Calculated properties

r2SCAN meta-GGA gives hcp Ag (P63/mmc) (+1.5% biaxial strain in the (11-20) plane, other dimensions held) a theoretical bandgap energy of 0.00 eV. Experimentally, unstrained Ag (phase not stated) has a band gap of 0 eV (a metal, no gap).
DFT (PBEsol) predicts that a sheet of BrFN2Ti2 (isotropic in-plane strain of +0.5%) has a theoretical bandgap energy of 0.52 eV.
DFT-LDA predicts that Ag2AlGaO4 (P-3m1, #164) has a theoretical bandgap energy of 1.11 eV.
DFT (PBEsol) gives CoPt2RuSi8 (P4mm, #99) a theoretical bandgap energy of 0.00 eV.
HSE06@PBE predicts that BiGaO3 (R3c) (-2.25% biaxial strain in the (0001) plane) has a theoretical bandgap energy of 4.31 eV.
PBE0@PBE predicts that Ca6N2PSb (P4/mmm, #123) (using the Ca6N2PAs cell parameters) has a theoretical bandgap energy of 2.14 eV.
mBJ predicts that NaLaPb2O6 (I-42m) has a theoretical bandgap energy of 0.71 eV.
DFT (PBEsol) gives Sn2BiTaO6 (P4/mmm) a theoretical bandgap energy of 0.00 eV.
HSE06@PBE predicts that Cl9In5 (R-3c, #167) has a theoretical bandgap energy of 3.63 eV.
HSE06@PBE predicts that In2S3 (Cc, #9) has a theoretical bandgap energy of 2.52 eV. As measured, In2S3 (I41/amd) has a band gap of 1.96 eV.
HSE06 hybrid DFT predicts that 4H-CSi has a theoretical bandgap energy of 3.19 eV. In the lab, it shows a band gap of 3.3 eV (4H, indirect).
DFT (PBEsol) gives a sheet of MoSSe (isotropic in-plane strain of +1.2%) a theoretical bandgap energy of 1.56 eV.
DFT (PBE) predicts that CuS2Sc (Pmn2_1, #31) has a theoretical bandgap energy of 0.39 eV. Measurements on CuS2Sc (P3m1) find a band gap of 2.05 eV (powder, diffuse reflection spectroscopy).
PBEsol0 gives Bi3AlO6 (R3) a theoretical bandgap energy of 3.94 eV.
GFN1-xTB (tight binding) gives W4Se7Te (P3m1) (-4.5% biaxial strain in the (0001) plane, other dimensions held) a theoretical bandgap energy of 0.00 eV.
r2SCAN meta-GGA predicts that CN3Nb2Ta2 (P4/mmm, #123) (pressurized to 6 GPa) has a theoretical bandgap energy of 0.00 eV.
HSE06@PBE gives paraelectric LiNbO3 (uniaxially strained by +3% along [1-100], zero transverse strain) a theoretical bandgap energy of 4.41 eV. Experiment gives unstrained LiNbO3 (trigonal, R3c) a band gap of 4.0 eV.
PBE+D3(BJ) predicts that PtS2Se2Zr (P2/m, #10) (remark: doubtful: the gap is so narrow that the bands may be crossed or inverted) has a theoretical bandgap energy of 0.04 eV.
HSE06@PBE gives a sheet of SnGeSeTe a theoretical bandgap energy of 0.92 eV.
WC predicts that CdO6Si2Zn (R3, #146) (biaxial ε∥ = +4.5%, (0001) plane) has a theoretical bandgap energy of 2.51 eV.
DFT-LDA predicts that 1T'-TaTe2 (C2/m, #12) (biaxial ε∥ = +1.6%, (001) plane) has a theoretical bandgap energy of 0.00 eV. Experimentally, unstrained TaTe2 (C2/m) has a band gap of 0 eV (metallic, no gap).
DFT-LDA gives phenacite-type Ge3N4 a theoretical bandgap energy of 2.35 eV.
DFT (PBEsol) predicts that F3Fe (Pm-3m, #221) ((001) biaxial strain, ε∥ = +1.6%, ε⊥ = 0) has a theoretical bandgap energy of 0.00 eV.
PBE0@PBE predicts that Cd5S4Se (Cm, #8) ((010) biaxial strain, ε∥ = +3%, ε⊥ = 0) has a theoretical bandgap energy of 2.19 eV.